{"compound": "SnSr4Te5", "space_group": "I4/mmm", "method": "MACE-MPA-0 (machine-learned potential)", "remark": "without LO-TO splitting", "highest zone-center phonon [cm-1]": 134}
{"compound": "CuSnY", "space_group": "P6_3mc", "system": "on the lattice of YAuSn", "method": "PBEsol", "remark": "without LO-TO splitting", "highest zone-center phonon [cm-1]": 176}
{"compound": "ordered Sn0.375Ge0.375Si0.25", "space_group": "Pmm2", "method": "PET-OMat-S (machine-learned potential)", "remark": "without LO-TO splitting", "highest zone-center phonon [cm-1]": 340}
{"compound": "Au4Pd2Sr", "space_group": "I4/mmm", "method": "PET-MAD-S 1.6 (machine-learned potential)", "remark": "without LO-TO splitting", "highest zone-center phonon [cm-1]": 197}
{"compound": "C3Ge5", "space_group": "R3m", "method": "PBEsol", "remark": "without LO-TO splitting", "highest zone-center phonon [cm-1]": 712}
{"compound": "PbSiO3 (lead(II) metasilicate)", "space_group": "Pm-3m", "system": "-3% biaxial strain in the (001) plane", "method": "r2SCAN", "remark": "without LO-TO splitting", "highest zone-center phonon [cm-1]": 650}
{"compound": "AgF6KPt", "space_group": "P312", "system": "on the lattice of RbAgPtF6", "method": "PBEsol", "remark": "without LO-TO splitting", "highest zone-center phonon [cm-1]": 557}
{"compound": "Nb2Pd", "space_group": "Fmmm", "method": "HSE06", "remark": "doubtful: differences from other cells or methods may come from unequal k-meshes, smearings or other settings; without LO-TO splitting", "highest zone-center phonon [cm-1]": 231}
{"compound": "PtS2SnTe2", "space_group": "P2/m", "system": "-3.6% uniaxial strain along [100]", "method": "rVV10", "remark": "doubtful: it relaxed to a cell whose proportions differ from the given one's by over 8%; without LO-TO splitting", "highest zone-center phonon [cm-1]": 272}
{"compound": "B2 CoGa", "space_group": "Pm-3m", "system": "+3% biaxial strain in the (111) plane", "method": "r2SCAN", "remark": "without LO-TO splitting", "highest zone-center phonon [cm-1]": 262}
{"compound": "N2O3Si3", "space_group": "Cmcm", "method": "PBEsol", "remark": "without LO-TO splitting", "highest zone-center phonon [cm-1]": 988}
{"compound": "ordered Mg0.6Zn0.2Cd0.2", "space_group": "Imm2", "system": "at 0.5 GPa", "method": "PET-OMat-S (machine-learned potential)", "remark": "without LO-TO splitting", "highest zone-center phonon [cm-1]": 272}
{"compound": "hexagonal dilithium peroxide", "measured": "highest zone-centre phonon = 788 cm⁻¹ (powder, Raman)", "method": "r²SCAN+D3(BJ)-ATM", "remark": "without LO-TO splitting", "highest zone-center phonon [cm-1]": 842}
{"compound": "Cd3HgTe6Zn2", "space_group": "Cm", "system": "+3% biaxial strain in the (100) plane, other dimensions held", "method": "r2SCAN", "remark": "without LO-TO splitting", "highest zone-center phonon [cm-1]": 160}
{"compound": "AlSi2SrZn2", "space_group": "P-3m1", "method": "PET-OMat-S (machine-learned potential)", "remark": "without LO-TO splitting", "highest zone-center phonon [cm-1]": 240}
{"compound": "InN (indium mononitride)", "space_group": "F-43m", "system": "at 2.5 GPa", "measured": "InN (F-43m): highest zone-centre phonon = 457 cm⁻¹ (film, Raman scattering)", "method": "PBEsol", "remark": "without LO-TO splitting", "highest zone-center phonon [cm-1]": 464}
{"compound": "AlAuZr", "space_group": "F-43m", "method": "EAM (force field)", "remark": "without LO-TO splitting", "highest zone-center phonon [cm-1]": 182}
{"compound": "CuFePd2", "space_group": "P4/mmm", "system": "-1.5% uniaxial strain along [001]", "method": "MACE-MPA-0 (machine-learned potential)", "remark": "without LO-TO splitting", "highest zone-center phonon [cm-1]": 233}
{"compound": "Ag4Al5Cu", "space_group": "P4/mmm", "method": "PBEsol", "remark": "without LO-TO splitting", "highest zone-center phonon [cm-1]": 253}
{"compound": "AuGa5Te8", "space_group": "P-42m", "method": "PET-OMat-S (machine-learned potential)", "remark": "without LO-TO splitting", "highest zone-center phonon [cm-1]": 219}
{"compound": "NbVW", "space_group": "I4mm", "method": "SevenNet-l3i5 (machine-learned potential)", "remark": "without LO-TO splitting", "highest zone-center phonon [cm-1]": 197}
{"compound": "ordered Al3Mo0.5W0.5Co2", "space_group": "I4/mmm", "method": "BEEF-vdW", "remark": "doubtful; without LO-TO splitting", "highest zone-center phonon [cm-1]": 383}
{"compound": "β-dimagnesium silicide", "system": "+2% uniaxial strain along [111]", "measured": "unstrained Mg2Si (Fm-3m): highest zone-centre phonon = 266.9 cm⁻¹ (300 K, infrared-active TO mode)", "method": "r2SCAN", "remark": "without LO-TO splitting", "highest zone-center phonon [cm-1]": 288}
{"compound": "Ni2RhSc3", "space_group": "P4/mmm", "method": "r2SCAN", "remark": "without LO-TO splitting", "highest zone-center phonon [cm-1]": 290}
{"compound": "CsIF6", "space_group": "R-3", "system": "-2% biaxial strain in the (10-10) plane", "method": "PBEsol", "remark": "without LO-TO splitting", "highest zone-center phonon [cm-1]": 557}
{"compound": "B2 ruthenium monosilicide", "system": "+2.25% shear strain between [110] and [001]", "method": "HISS", "remark": "without LO-TO splitting", "highest zone-center phonon [cm-1]": 265}
{"compound": "CuTe2Y", "space_group": "R3m", "system": "on the lattice of CuInTe2", "method": "PBEsol", "remark": "without LO-TO splitting", "highest zone-center phonon [cm-1]": 233}
{"compound": "SnBi2Se2Te2", "space_group": "R3m", "system": "+1.6% biaxial strain in the (0001) plane, other dimensions held", "method": "rVV10", "remark": "without LO-TO splitting", "highest zone-center phonon [cm-1]": 150}
{"compound": "S2SeY2", "space_group": "Immm", "method": "PET-OMat-S+D3(BJ) (machine-learned potential)", "remark": "without LO-TO splitting", "highest zone-center phonon [cm-1]": 309}
{"compound": "Fe2PbTi", "space_group": "Fm-3m", "method": "HSE06", "remark": "without LO-TO splitting", "highest zone-center phonon [cm-1]": 272}
{"compound": "ordered In0.25Al0.75P0.75As0.25", "space_group": "Pmm2", "method": "r2SCAN", "remark": "without LO-TO splitting", "highest zone-center phonon [cm-1]": 449}
{"compound": "CdNa2Te4Th", "space_group": "P2/m", "method": "r2SCAN", "remark": "without LO-TO splitting", "highest zone-center phonon [cm-1]": 168}